How well do first-principles methods describe Ba3InSe4Cl (I4/mcm)?

Lattice constant c. Calculations give 15.21 Å with r2SCAN. Experiment gives 15.015 Å (153 K, diffraction).

Lattice constant a. Calculations give 8.606 Å with r2SCAN. Experiment gives 8.536 Å (153 K, diffraction).

Volume. Calculations give 31.31 Å³/atom with r2SCAN, 30.58 Å³/atom with r2SCAN+rVV10 and 31.26 Å³/atom with HSE06. In the lab it is 30.39 Å³/atom (153 K, diffraction).